Computed values

At the GGA-PBE level, monoclinic GaMg<sub>10</sub>Tl (space group C2) shows a density of states within about 0.4 eV of the Fermi level of 0.395 states/eV per atom. At the LDA level, monoclinic MoS<sub>8</sub>Ta<sub>2</sub>W (space group Cm) (+3% shear strain between [010] and [100]) shows a density of states within about 0.4 eV of the Fermi level of 0.413 states/eV per atom, an energy relative to the unstrained cell of 0.977 meV/atom and a shear stress of 0.577 GPa. At the GGA-PBE level, hexagonal S<sub>6</sub>SnTa<sub>3</sub> (space group P6<sub>3</sub>/mcm) shows a density of states within about 0.4 eV of the Fermi level of 0.256 states/eV per atom. At the rSCAN level, tetragonal barium manganese arsenide (BaMn<sub>2</sub>As<sub>2</sub>) (space group I4/mmm) (no spin) shows a density of states within about 0.4 eV of the Fermi level of 1.179 states/eV per atom. According to LDA, orthorhombic O<sub>8</sub>VWZr<sub>2</sub> (space group Cmmm) (-1.5% biaxial strain in the (001) plane) has a density of states within about 0.4 eV of the Fermi level of 0.508 states/eV per atom, a spin polarisation near the Fermi level of 55.19 % and a largest spin moment on one atom of 2.115 μB. According to GGA-PBE, hexagonal Ge<sub>3</sub>La<sub>2</sub>Ru<sub>6</sub>Si (space group P-6m2) has a density of states within about 0.4 eV of the Fermi level of 0.884 states/eV per atom. According to AM05, CoCu5Sn6 (space group R-3) (-1.5% biaxial strain in the (0001) plane) has a density of states within about 0.4 eV of the Fermi level of 0.430 states/eV per atom. According to LDA, orthorhombic Ge<sub>3</sub>Ni<sub>4</sub>Si (space group Pmn2<sub>1</sub>) (+3% uniaxial strain along [001], other dimensions held) has a density of states within about 0.4 eV of the Fermi level of 0.318 states/eV per atom, an energy relative to the unstrained cell of 7.343 meV/atom and a uniaxial stress, positive in tension of 6.330 GPa. According to GGA-PBEsol, Sn2Si4C3Ge3 (space group P3m1) has a density of states within about 0.4 eV of the Fermi level of 0.116 states/eV per atom. As measured, MgY (Pm-3m) has a shear modulus of 26.8 GPa (Voigt average from measured stiffnesses). At the r²SCAN level, hexagonal MgY (space group P-6m2) shows a density of states within about 0.4 eV of the Fermi level of 1.067 states/eV per atom, a shear modulus (Hill average) of 9.43 GPa, a Young's modulus (Hill average) of 25.97 GPa, an energy relative to the CsCl type structure of 191.5 meV/atom, a Poisson's ratio (Hill average) of 0.377 and a longitudinal speed of sound in a polycrystal of 3.823 km/s. According to MS2, ZrTaC2 (space group R-3m) has a density of states within about 0.4 eV of the Fermi level of 0.267 states/eV per atom. Experiment gives MnB2 (P6/mmm) an ordered moment of 2.6 μB (for Mn, by neutron diffraction). According to r²SCAN, hexagonal manganese diboride (MnB<sub>2</sub>) (space group P6/mmm) has a density of states within about 0.4 eV of the Fermi level of 0.135 states/eV per atom and a largest spin moment on one atom of 2.829 μB. According to GGA-PBE, Fe2PtNi9 (space group P4/mmm) has a density of states within about 0.4 eV of the Fermi level of 1.054 states/eV per atom, a spin polarisation near the Fermi level of -51.72 % and a largest spin moment on one atom of 2.817 μB. According to GGA-PBE, orthorhombic AlCu<sub>2</sub>Ti<sub>3</sub> (space group Pmmn) (+2.4% uniaxial strain along [010]) has a density of states within about 0.4 eV of the Fermi level of 0.619 states/eV per atom. At the LDA level, orthorhombic CN<sub>2</sub>Nb<sub>2</sub>W (space group Ima2) shows a density of states within about 0.4 eV of the Fermi level of 0.137 states/eV per atom. At the LDA level, orthorhombic NbS<sub>8</sub>W<sub>3</sub> (space group Cmcm) (remark: doubtful) shows a density of states within about 0.4 eV of the Fermi level of 0.253 states/eV per atom. According to optB88-vdW, Nb2MoRu9 (space group P4/mmm) (-4.5% biaxial strain in the (110) plane) has a density of states within about 0.4 eV of the Fermi level of 0.994 states/eV per atom. At the GGA-PBEsol level, monoclinic N<sub>2</sub>TiZr (space group P2/m) (+1.2% uniaxial strain along [001]) shows a density of states within about 0.4 eV of the Fermi level of 0.375 states/eV per atom, an energy relative to the unstrained cell of 1.730 meV/atom and a uniaxial stress, positive in tension of 4.443 GPa. According to WC, ZrTa2C3 (space group C2/m) has a density of states within about 0.4 eV of the Fermi level of 0.286 states/eV per atom. According to rev-vdW-DF2, CuO (space group P4/nmm) has a density of states within about 0.4 eV of the Fermi level of 0.484 states/eV per atom. At the r²SCAN level, monoclinic Au<sub>10</sub>CdSn (space group C2) (+1.5% biaxial strain in the (001) plane) shows a density of states within about 0.4 eV of the Fermi level of 0.266 states/eV per atom. At the LDA level, tetragonal Ge<sub>2</sub>Ni<sub>11</sub>Te<sub>4</sub> (space group P4mm) shows a density of states within about 0.4 eV of the Fermi level of 0.724 states/eV per atom. According to GGA-PBEsol, trigonal O<sub>9</sub>STeW (space group P3m1) (remark: doubtful) has a density of states within about 0.4 eV of the Fermi level of 0.157 states/eV per atom. According to r²SCAN, V2Sn3S8Se2 (space group P3m1) (-3% biaxial strain in the (0001) plane) has a density of states within about 0.4 eV of the Fermi level of 0.328 states/eV per atom, a spin polarisation near the Fermi level of 75.59 % and a largest spin moment on one atom of 1.312 μB.